Calculated properties

formula & space group & system & expt. & theory & remark & EA [eV] \\
\hline
alpha-TiNBr & - & 2D slab, 2-layer & - & vdW-DF-C09 & - & 5.5 \\
rhombohedral AlLiS2(11-20) surface & R3m & 5.6 Å thin film & - & vdW-DF-cx & - & 4.1 \\
MgI2 & - & sheet & - & PBEsol & - & 2.7 \\
hexagonal LiMgP(10-10) surface & P-62m & 11.3 Å thin film & - & RPBE & - & 3.0 \\
orthorhombic GeS & Pnma & 2D slab, 3-layer & GeS (Pnma): electron affinity = 4.11 eV (photoemission ionisation energy minus band gap) & rev-vdW-DF2 & - & 3.8 \\
rhombohedral InYTeSe(11-20) surface & R3m & 8.4 Å thin film & - & PBEsol & - & 3.3 \\
WS2 & - & neutral S vacancy in a sheet, under +1.2% of biaxial strain in its plane, 36-atom cell & - & PBE & - & 4.4 \\
ZnGeN2 & R3m & (11-20) surface, 8.0 Å film & - & LDA & - & 5.3 \\
Ga2AlNP2 & Cm & (010) surface, 3.7 Å film & - & PBE & - & 3.6 \\
BiScSb2Te6 & - & neutral tellurium vacancy (site 3 of 6) in a sheet, 20-atom simulation cell & - & HSE06 & doubtful & 4.3 \\
wurtzite GaAs(10-10) surface & P63mc & 13.9 Å thin film & GaAs (cubic, F-43m): electron affinity = 4.07 eV & HSE06@PBE & - & 3.7 \\
α-CdP2(010) surface & - & 5.5 Å thin film & - & HSE06@PBE & - & 3.3 \\
tetragonal ordered Sc0.6In0.2Al0.2N(110) surface & I4mm & 4.4 Å thin film & - & LDA & - & 3.4 \\
monoclinic Te5Se(100) surface & P2 & 17.4 Å thin film & - & HSE06@PBE & - & 4.5 \\
monoclinic Bi2Sb4Te9 & C2/m & 2D slab, 2-layer & - & PBE+D3(BJ) & - & 4.3 \\
ZrGeO4 & - & (001) slab, thickness ≈ 11 Å, S substituted for the outermost O & - & HSE06@PBE & - & 4.4 \\
brookite (TiO2) & - & (010) surface plane, 4.6 Å thin film & TiO2 (phase not stated): electron affinity = 4.2 eV (approximate, solar cell photoanode) & HSE06 & - & 4.1 \\
orthorhombic Ta2O5(110) surface & Cmmm & 11.1 Å thin film & Ta2O5 (phase not stated): electron affinity = 3.3 eV & HSE06 & - & 3.7 \\
rhombohedral Al2CTe(11-20) surface & R3m & 12.7 Å thin film & - & PBE+D3(BJ) & - & 4.0 \\
monoclinic HfO2(001) surface & - & 5.2 Å thin film & HfO2 (phase not stated): electron affinity = 2.7 eV & PBEsol & - & 2.9 \\
rhombohedral CdPb4STe4(11-20) surface & R3m & 6.6 Å thin film & - & HSE06 & - & 4.1 \\
tetragonal ordered Na0.5Li0.5Cl(110) surface & P4/mmm & 10.7 Å thin film & - & HSE06 & - & 1.1 \\
zincblende Si0.5Ge0.5(110) surface & F-43m & H-terminated 4.0 Å slab & - & HSE06 & - & 2.6 \\
hexagonal SrFCl(11-20) surface & P63/mmc & 4.1 Å thin film & - & HSE06@PBE & - & 1.6 \\
Ge6Te5S & - & 2D slab & - & PBE & - & 3.4 \\
orthorhombic Mg2SiO4(010) surface & Pbam & 13.2 Å thin film & - & PBEsol & - & 2.2 \\
alpha-GeTe & R3m & (11-20) surface, 8.4 Å film & GeTe (R3m): electron affinity = 4.2 eV (2e+20 carriers per cm³, from Al-Al2O3-GeTe junction, tunnelling) & PBEsol & - & 4.0 \\
SnGeSb2Te5 & Cm & (010) surface, 6.1 Å film & - & r2SCAN & - & 3.8 \\
Pb2SnSeTe2 & P-3m1 & (10-10) surface, 15.7 Å film & - & HSE06 & - & 3.8 \\
rhombohedral AlYO3(11-20) surface & R-3c & 5.3 Å thin film & - & r2SCAN & - & 2.0 \\
trigonal ordered ZnS0.5Se0.5(11-20) surface & P3m1 & 3.9 Å thin film & - & PBE & - & 3.3 \\
GaTe & - & sheet & - & HSE06 & - & 3.3 \\